formula  symmetry  case  theory  remark  result  expt.
monoclinic RbYAg8  C2/m, monoclinic  -  GGA-PBE  -  volume 23.4 Å³/atom  -
tetragonal Pb3ZrPtS7  I4mm, tetragonal  -  r²SCAN  -  density of states within about 0.4 eV of the Fermi level 0.243 states/eV per atom  -
orthorhombic Ti2N2ClBr  Pmm2, orthorhombic  (001) in-plane biaxial strain of -0.75%  MACE-MPA-0+D3(BJ) (machine-learned potential)  without LO-TO splitting  top optical phonon 608 cm-1  -
orthorhombic W2S3Te  Pmn2_1, orthorhombic  -  PBE+D3(BJ)  -  energy of formation -0.72 eV/atom  -
Mn3Sn  P63/mmc  -1% biaxial strain in the (0001) plane  MACE-MPA-0 (machine-learned potential)  -  volume 13.7 Å³/atom  -
spinel zinc gallate  -  +2.4% uniaxial strain parallel to [111]  LDA  -  volume 10.3 Å³/atom  -
orthorhombic HgZn3S2Se2  Amm2, orthorhombic  (010) in-plane biaxial strain of -1%  MACE-MPA-0+D3(BJ) (machine-learned potential)  -  energy relative to the unstrained cell 1.523 meV/atom; mean in-plane stress, positive in tension -1.078 GPa  -
InCr3O4Cl4  -  sheet, biaxial in-plane strain ε = +1.5%  GGA-PBE  doubtful  electron affinity 4.74 eV  -
tetragonal SiO2 (silica)  I4_1/amd, tetragonal  -  GW (G0W0 from PBE)  -  calculated band gap 8.65 eV  SiO2 (phase not stated): band gap = 9.0 eV (300 K)
A-type Y2O3  P-3m1  -  PW91  -  volume 13.7 Å³/atom  Y2O3 (Ia-3): volume = 14.87 Å³/atom (diffraction)
monoclinic BaCaSn2O6  Pm, monoclinic  -  GGA-PBEsol  -  mean electron mass 0.19 m_e  -
GeSb2Se4  R3m  -  r2SCAN+rVV10  -  density 5.775 g/cm³; mean distance to the nearest neighbour 2.768 Å; lattice constant a 3.987 Å; lattice constant c 39.60 Å; mean distance from the Se site to its first shell of neighbours 2.893 Å  -
orthorhombic TiTaSi4  Amm2, orthorhombic  -  GGA-PBEsol  -  energy of formation -0.51 eV/atom  -
CoAl2  P-3m1  -  PET-OMat-S (machine-learned potential)  -  elastic constant C44 47.23 GPa; Poisson's ratio (Hill average) 0.307; longitudinal speed of sound in a polycrystal 6.343 km/s; transverse speed of sound in a polycrystal 3.344 km/s; elastic Debye temperature 465.8 K  -
SrFeCO2  P4/mmm  spins ferromagnetic  GGA-PBE  -  net moment 0.34 μB/atom  -
tetragonal ScSi2VO8  I-4m2, tetragonal  -  LDA  -  hole mass (harmonic mean over directions) 2.096 m_e  -
tetragonal W8CoNiSi2  P422, tetragonal  -  revPBE  doubtful: it includes the strain energy of another functional's geometry  energy of formation -0.07 eV/atom  -
monoclinic TaSnPt2Te8  P2/m, monoclinic  -  r²SCAN  doubtful: it relaxed to a cell whose proportions differ from the given one's by over 8%  volume 29.5 Å³/atom  -
monoclinic MnZnSb2O7  C2, monoclinic  +0.8% uniaxial strain parallel to [010]  LDA  -  calculated band gap 0.00 eV  -
GaAlAsSb  P3m1  -  PET-MAD-S 1.6 (machine-learned potential)  without LO-TO splitting  top optical phonon 356 cm-1  -
orthorhombic BaSnTi2O6  Imm2, orthorhombic  -  r²SCAN  -  mean electron mass 0.94 m_e  -
tetragonal Ba3ZrSn2O9  P4/mmm, tetragonal  -  r²SCAN  -  calculated band gap 2.25 eV  -
monoclinic TaVO5  P2_1/m, monoclinic  at the lattice parameters of TaNbO5  GGA-PBEsol  -  mean distance to the nearest neighbour 1.842 Å; mean distance from the V site to its 6 nearest neighbours 1.960 Å  -
rhombohedral InCu7O4  R-3m, rhombohedral  at 8 GPa  MACE-MPA-0 (machine-learned potential)  -  volume 12.7 Å³/atom  -
orthorhombic LiBF4 (lithium tetrafluoroborate)  Cmcm, orthorhombic  -  GGA-PBEsol  doubtful  hole mass (harmonic mean over directions) 5.430 m_e  -
monoclinic Pt2Ni2GeSi  Cm, monoclinic  -  GGA-PBE  doubtful: it includes the strain energy of another functional's geometry  energy of formation -0.39 eV/atom  -
β-indium monoselenide  -  (0001) in-plane biaxial strain of -4.5%  r2SCAN+D3(BJ)-ATM  -  hole mass (harmonic mean over directions) 0.356 m_e; energy relative to the unstrained cell 35.51 meV/atom; mean in-plane stress, positive in tension -4.543 GPa  unstrained InSe (hexagonal): hole mass = 0.5 m_e (in the basal plane)
tetragonal Ge3Si  P-4m2, tetragonal  -  GGA-PBE  -  lattice constant a 4.022 Å; lattice constant c 5.683 Å; density 4.443 g/cm³; mean distance to the nearest neighbour 2.452 Å; shortest distance from Ge to its first shell of neighbours 2.442 Å; longest distance from Ge to its first shell of neighbours 2.483 Å  -
trigonal Hf2N2Te  P-3m1, trigonal  -  TPSS  -  volume 16.4 Å³/atom  -
Ga2S2Te  I41md  -  TPSS  -  mean electron mass 0.44 m_e  -
cubic Au3Ga  Pm-3m, cubic  -  SCAN  -  bulk modulus 145 GPa  -
tetragonal TiHfCN  P4/mmm, tetragonal  -  PET-MAD-S 1.6 (machine-learned potential)  -  lowest optical phonon at the zone centre (negative if imaginary) 197.4 cm⁻¹  -